Benchmark for Sr2CuScO3Se (P4/nmm)

Band gap
- calculated, r²SCAN: 2.03 eV
- calculated, HSE06: 2.78 eV
- expt.: 2.95 eV (powder, diffuse reflectance)